According to MACE-MPA-0 (machine-learned potential), a sheet of AsSbSeTe2 (remark: without LO-TO splitting) has a top optical phonon of 205 cm-1. At the PW91 level, orthorhombic Cs2TeSe2 (Cmc21) shows a mean electron mass of 0.53 m_e. At the GFN1-xTB (tight binding) level, tetragonal In4Ga3AlN8 (P-4) (remark: without LO-TO splitting) shows a top optical phonon of 494 cm-1. In the lab, unstrained Cu2Sb (P4/nmm) shows a volume of 16.28 Å³/atom (diffraction). According to AM05, Cu2Sb (P4/nmm) (-1.5% uniaxial strain along [110]) has a volume of 15.7 Å³/atom. According to vdW-DF-cx, zinc-blende GaAs (F-43m) (+2% uniaxial strain along [111]) has a lowest optical phonon at the zone centre (negative if imaginary) of 250.8 cm⁻¹. At the LDA level, tetragonal Hf2SeSH4 (P4/mmm) shows a calculated band gap of 0.00 eV. According to PBEsol0, YTiAl2O6 (I-42m) has a net moment of 0.10 μB/atom. At the GGA-PBEsol level, rhombohedral ZrYAg6 (R-3m) shows a density of states within about 0.2 eV of the Fermi level of 0.771 states/eV per atom.